Computed values

SrZn5 (space group P6/mmm), Al substituting for Zn (6-fold site), 1 in 30 / r2SCAN meta-GGA / substitutional energy 0.05 eV
monoclinic gadolinium sesquioxide (space group C2/m), H_{O} (site 3 of 5), 1 in 18 / DSH / theoretical max. energy gap near EF 4.624 eV / theoretical HOMO-LUMO gap 1.492 eV / total spin magnetic moment of the cell 85 Bohr magnetons / largest single-site spin moment (m_max) 7.022 Bohr magnetons; vs experiment: Gd2O3 (C2/m): optical gap 5.1 eV (roughly, at an unstated temperature, by electron energy-loss spectroscopy, on a thinned polycrystal)
delafossite CuGaO2 (space group R-3m), Rh substituting for Cu, 7.69% Rh / r2SCAN-L (remark: doubtful) / theoretical max. energy gap near EF 0.486 eV; vs experiment: undoped CuGaO2 (R-3m): band gap 2.55 eV (powder, optical absorption)
KScS2 (space group R-3m), (11-20) surface, 3.8 Å film / HISS / theoretical Eg 4.34 eV
RuAl12 (space group Im-3), (001) surface, 7.5 Å film / HSE06 hybrid DFT / mean density of states in a window of roughly ±0.2 eV centred on EF 0.327 states/eV per atom
TbH₂O₂Cl (space group P2₁/m), (010) face, 5.4 Å film / HSE03 (remark: not the ground state) / largest single-site spin moment (m_max) 5.888 Bohr magnetons
Pd₂V₅Ti (space group P-4m2) / r2SCAN meta-GGA / mean density of states in a window of roughly ±0.4 eV centred on EF 1.129 states/eV per atom
molybdic anhydride (space group P1), neutral V_{O} (site 3 of 12), 32-atom cell, Mo-rich / LAK (remark: doubtful: it includes the strain energy of another functional's geometry) / energy of formation 0.96 eV
FeCd₄OTeSe₃ (space group P1) / r2SCAN meta-GGA / largest single-site spin moment (m_max) 3.420 Bohr magnetons / enthalpy of mixing ΔH_mix from the I-4 end members Cd₄FeOSe₄ and Cd₄FeOTe₄ 4.923 meV per atom
SnS2 (space group I41/amd), Rh substituting for Sn, 1 in 8 / SOGGA11 / total spin magnetic moment of the cell 0.999 Bohr magnetons / largest single-site spin moment (m_max) 0.296 Bohr magnetons
Al₅InN₃As₃ (space group Cm), neutral Al_{As} (site 2 of 3), 36-atom cell, from the pure elements / r2SCAN+D3(BJ) (remark: doubtful: it includes the strain energy of another functional's geometry) / energy of formation 2.99 eV
Pd₇Te (space group Fm-3m) / DFT (PBEsol) / mean density of states in a window of roughly ±0.4 eV centred on EF 1.210 states/eV per atom / Hill-averaged shear modulus GH 37.22 GPa / Hill-averaged Young's modulus 104.6 GPa / C11 208.8 GPa / C12 172.3 GPa / C44 59.77 GPa
Fe₂ThGe₂ (space group I4/mmm), neutral Fe_{Ge}, 25-atom cell / r2SCAN meta-GGA / mean density of states in a window of roughly ±0.4 eV centred on EF 0.839 states/eV per atom / spin polarization P close to the Fermi level -40.64 % / total spin magnetic moment of the cell 23.6 Bohr magnetons / largest single-site spin moment (m_max) 2.367 Bohr magnetons
Ti₃ZrS₄Se₄ (space group Cm) / HSE06+D3(BJ) / theoretical Eg 0.41 eV
Ni₂CoMoSi₅ (space group Imm2), (100) face, 5.7 Å film / HSE06 hybrid DFT / vacuum work function 4.72 eV
ZrCl, neutral Cl-on-Zr antisite in a sheet, 36-atom cell, Zr-rich / r2SCAN+SOC (remark: doubtful: it includes the strain energy of another functional's geometry) / energy of formation 3.12 eV
MgRhCuSn (space group F-43m), (110) surface, 6.7 Å film / BEEF-vdW (remark: doubtful) / mean density of states in a window of roughly ±0.2 eV centred on EF 0.490 states/eV per atom
BeCN₂ (space group I-42d) / r2SCAN meta-GGA / theoretical max. energy gap near EF 4.892 eV / theoretical HOMO-LUMO gap 4.892 eV
PbGaPtBaGe (space group Aem2) / TM / mean density of states in a window of roughly ±0.4 eV centred on EF 0.397 states/eV per atom
Ca4GeP (space group P4/mmm), Sc substituting for Ca, 1 in 16 / HSE06 hybrid DFT (remark: doubtful: it includes the strain energy of another functional's geometry) / substitutional energy 0.56 eV
WTl₂Cl₄Br₂ (space group C2/m) / DFT (PBEsol) / mean density of states in a window of roughly ±0.2 eV centred on EF 1.065 states/eV per atom
ScTiMn4 (space group F-43m), Hf substituting for Sc, 1 in 4 / DFT (PBEsol) / substitutional energy -0.40 eV
Al2Se3 (space group I41md), In substituting for Al, 1 in 16 / PET-OMat-S (machine-learned potential) / substitutional energy 0.81 eV
V3NiPt (space group Cmcm) / PET-OMat-S (machine-learned potential) / mean atomic volume 13.2 Å^3/atom